Calculations on Ba6Sr2Mg (Cm) with PBEsol yield a volume of 52.1 A^3/atom.
Calculations on HfTeHBr (R3m) with optPBE-vdW yield a volume of 21.7 A^3/atom.
With PET-OMat-S (machine-learned potential), we obtain for iron copper titanium silicide (FeCuTi4Si4) (Cm) a volume of 14.2 A^3/atom.
Calculations on AlTaSe3S (C2/m) with r2SCAN+D3(BJ) yield a volume of 22.5 A^3/atom.
Calculations on the V-Mo compound VMo2 (I4/mmm) with r2SCAN yield a volume of 14.8 A^3/atom.
Calculations on Sc4PBi3 (Cmmm) with r2SCAN yield a volume of 24.9 A^3/atom.
With PET-OMat-S (machine-learned potential), we obtain for the Ti-Ta-Pt-Cu compound TiTaPt2Cu4 (Pmm2) a volume of 14.1 A^3/atom.
With rVV10, we obtain for Hf2SeS3 (Pm) a volume of 23.8 A^3/atom.
With r2SCAN, we obtain for the La-Y-Co-In compound LaY3Co2In2 (Cm) a volume of 24.6 A^3/atom.
Calculations on lanthanum manganese gallium germanide (La3MnGa3Ge2) (P-62m) with MACE-MPA-0 (machine-learned potential) (remark: not the ground state) yield a volume of 22.8 A^3/atom.
With PET-OMAD-S (machine-learned potential), we obtain for Hg2Al3GaSe4Te4 (C2) a volume of 28.5 A^3/atom.
Calculations on the Ba-Y-Ru compound BaY3Ru (Pmma) with PBEsol yield a volume of 31.5 A^3/atom.
With PBEsol, we obtain for the Ag-Zn-In-Ga compound Ag4Zn4InGa3 (P3m1) a volume of 16.6 A^3/atom.
Calculations on HfZrNi3 (Cmc21) with PET-OMat-S (machine-learned potential) yield a volume of 15.2 A^3/atom.
With PBEsol, we obtain for the Ta-Co-Al compound TaCo2Al5 (P2/m) a volume of 13.9 A^3/atom.
With SevenNet-0 (machine-learned potential), we obtain for Mn2Fe4Co (C2) (remark: doubtful: it relaxed to a cell whose proportions differ from the given one's by over 8%) a volume of 10.8 A^3/atom.
With r2SCAN+D3(BJ), we obtain for Ti2Br4ICl (Pm) a volume of 29.2 A^3/atom.
Calculations on RhSb2 (P21/c) with PBEsol yield a volume of 21.6 A^3/atom. Experimentally, it has a volume of 21.58 Å³/atom (diffraction).
Calculations on LaBrI2 (P21/m) with HSE06 yield a volume of 37.1 A^3/atom.
With LDA, we obtain for Li2CdSb (Fm-3m) a volume of 17.9 A^3/atom.
With r2SCAN, we obtain for ZnCd3Ge2Pb2As8 (C2) a volume of 26.8 A^3/atom.
Calculations on hafnium tantalum nitride (HfTaN) (P4/nmm) with r2SCAN yield a volume of 14.1 A^3/atom.
Calculations on the Ta-Nb-Ru compound Ta4Nb4Ru (I4/mmm) with r2SCAN yield a volume of 17.5 A^3/atom.
With r2SCANh, we obtain for Cs4MgAsP (R3m) a volume of 47.6 A^3/atom.